Computed values

| formula | theory | calculated band gap [eV] | measured |
|---|---|---|---|
| demicheleite-(Cl) (BiSCl) | r²SCAN+rVV10 | 2.08 | band gap 1.89 eV (experimental value quoted from Springer Materials) |